monoclinic ZrRhTlS$_4$ (space group C2/c, no. 15)
functional: r²SCAN+rVV10
average volume per atom: 21.6 Å³/atom

tetragonal PaB$_4$ (space group P4/mbm, no. 127)
functional: r2SCAN
average volume per atom: 10.1 Å³/atom

MnCu3Ge2 (space group P4mm)
functional: r²SCAN+rVV10
average volume per atom: 13.8 Å³/atom

orthorhombic AlRu$_2$B$_2$ (space group Cmmm, no. 65)
functional: PBE
average volume per atom: 10.7 Å³/atom

monoclinic MnNbH$_7$ (space group C2/c, no. 15)
functional: r2SCAN
average volume per atom: 9.8 Å³/atom

rhombohedral NaEuC$_2$O$_6$ (space group R$\bar{3}$, no. 148)
functional: r2SCAN
average volume per atom: 12.4 Å³/atom

tetragonal Sn$_3$Ba (space group I4/mmm, no. 139)
functional: r2SCAN
average volume per atom: 31.9 Å³/atom
experiment: Sn3Ba (P63/mmc): volume 30.93 Å³/atom (120 K, diffraction)

hexagonal Al$_4$MnW (space group P6$_4$22, no. 181)
functional: r2SCAN
average volume per atom: 14.9 Å³/atom